## Ag2 Al5 Ni1 (space group Pmm2)
PBEsol results
mean atomic volume: 15.2 Å3/atom

## ordered Sb2S1.5Te1.5 (space group C2/m), at 3 GPa
r²SCAN+rVV10 results
mean atomic volume: 27.2 Å3/atom

## ordered Ga0.2Al0.8P (space group Imm2), at 1 GPa
PBEsol results
mean atomic volume: 20.2 Å3/atom

## tetragonal perovskite BaTiO3
PBE results
mean atomic volume: 13.4 Å3/atom
lab value: volume 12.81 Å³/atom (298 K, diffraction)

## Bi1 O3 Ti1 (space group R-3c)
PBEsol results
mean atomic volume: 11.9 Å3/atom

## Be5 Pt1 (space group F-43m)
CHGNet 0.3.0 (machine-learned potential) results
mean atomic volume: 8.9 Å3/atom

## ordered MgS0.5Te0.5 (space group P3m1)
PET-OMat-S (machine-learned potential) results
mean atomic volume: 28.3 Å3/atom

## Cr2 Nb1 P4 Ti1 (space group Pm), at 6 GPa
PET-OMat-S (machine-learned potential) results
mean atomic volume: 14.2 Å3/atom